Calculated properties

[LDA] zinc-blende AlP [F-43m]: calculated VBM–CBM gap = 1.56 eV [measured: band gap 2.45 eV (300 K, indirect)]
[r2SCAN] Ta3Ti3C4N2 [P4mm, #99]: calculated VBM–CBM gap = 0.00 eV
[HSE06] Pd5Ge7 [I4mm, #107]: calculated VBM–CBM gap = 0.00 eV
[HSE06] GaPt5 [Cmmm, #65]: calculated VBM–CBM gap = 0.00 eV
[GW (G0W0@r²SCAN)] In2AgPS2 [I-4m2, #119]: calculated VBM–CBM gap = 1.02 eV
[HSEsol] Zn3Mg3S4Se2 [P3m1, #156]: calculated VBM–CBM gap = 2.74 eV
[r²SCANh+SOC] ordered Y2S2Te0.5Se0.5 [C2/m, #12]: calculated VBM–CBM gap = 2.65 eV
[B1WC] AlAgTe2 [I-42d, #122]: calculated VBM–CBM gap = 2.01 eV [measured: band gap 2.3 eV]
[LDA] TlAg2NaCl6 [R3, #146]: calculated VBM–CBM gap = 0.51 eV
[r2SCAN] Al2LiY3 [P4/mmm, #123]: calculated VBM–CBM gap = 0.00 eV
[PBEsol+SOC] Mn2CoFe3 [P4/mmm, #123], pressure: 10 GPa (remark: doubtful): calculated VBM–CBM gap = 0.00 eV
[evGW0@r²SCAN] KSeAsS [Cc, #9]: calculated VBM–CBM gap = 3.00 eV
[HSE06] InSrF6 [Fm-3m, #225], keeping the CaInF6 lattice: calculated VBM–CBM gap = 0.00 eV
[r²SCAN+SOC] ordered W0.75Mo1.25Ta [Imm2, #44]: calculated VBM–CBM gap = 0.00 eV
[mBEEF] wurtzite CdSe [P63mc], +1.12% shear strain between [1-100] and [0001]: calculated VBM–CBM gap = 1.26 eV [measured: unstrained CdSe (P63mc): band gap 1.74 eV (300 K)]
[PBEsol] SnSi2Ge3 [P3m1, #156], -0.5% equibiaxial strain in (0001): calculated VBM–CBM gap = 0.00 eV